First-principles data

Cd2SnSiAs4 [I-4] was studied in r2SCANh, where its calculated band gap equals 1.00 eV.
LiPaO3 [R-3m] was studied in DFT-HSE06, where its calculated band gap equals 5.01 eV.
Within DFT-r2SCAN, CsSc2Hf5N8 [R-3m] is found to have a calculated band gap of 0.00 eV.
Cu3Hg2I7 [C2221] was studied in HSE06 with spin-orbit coupling, where its calculated band gap equals 1.34 eV.
scheelite ScVO4 was studied in DFT-HSE06, where its calculated band gap equals 4.12 eV. In the lab, ScVO4 (I41/amd) shows an optical gap of 3.49 eV (77 K, lowest band of the luminescence excitation spectrum).
CdIn2GeN4 [I-42m] was studied in DFT-HSE06, where its calculated band gap equals 1.16 eV.
Within DFT-r2SCAN, Li2Co12Ni7 [P3m1] is found to have a calculated band gap of 0.00 eV.
Cs2(N3)I [P4/mbm] was studied in DFT-HSE06, where its calculated band gap equals 5.32 eV.
Within r2SCAN+rVV10, KIn(SH)4 [I-4] is found to have a calculated band gap of 3.37 eV.
CaCu2O4 [I41/a] was studied in DFT-HSE06, where its calculated band gap equals 2.31 eV.
Sr3TaAs3O [Pnma] was studied in DFT-HSE06, where its calculated band gap equals 1.85 eV.
Sr4Ti2SnO10 [Cmce] was studied in DFT-HSE06, where its calculated band gap equals 3.53 eV.